Simulation summary

compound & space group & theory & result & experiment \\
\hline
C40 titanium disilicide & - & r2SCAN meta-GGA & plasma frequency along the a axis 5.3 eV; Drude plasma energy ħω_p in the c direction 4.4 eV & TiSi2 (Fddd): plasma energy 4.2 eV (optical), plasma energy 4.2 eV (Drude fit to optical constants) \\
Zr$_2$Fe$_3$Ge & P6$_3$/mmc & GGA-PBEsol & plasma frequency of the majority-spin carriers 2.3 eV; majority-spin electronic density of states N_↑(E$_F$) 0.25 per eV per atom; e–ph coupling parameter λ$_{maj}$ of majority-spin electrons 0.24; transport e-ph coupling strength of majority-spin electrons 0.24; ω$_p$ for minority-spin electrons 2.0 eV; minority-spin DOS at E$_F$ 0.25 per eV per atom & - \\
TbPdGa & Pnma & r2SCAN meta-GGA & plasma frequency along the a axis 4.0 eV; plasma energy ħω_p in the b direction 4.1 eV; Drude plasma energy ħω_p in the c direction 3.1 eV & - \\
D023-ZrGa$_3$ & - & r2SCAN meta-GGA & plasma energy ħω_p 4.9 eV; r.m.s. band velocity at the Fermi level 0.87 ×10⁶ m/s; logarithmic average phonon frequency ω$_{log}$ 16 meV; ħω̄_2 18 meV; EPC constant λ × second moment of the phonon energy ⟨ω²⟩ 92 meV²; median phonon energy weighted by α²F(ω)/ω 17 meV & - \\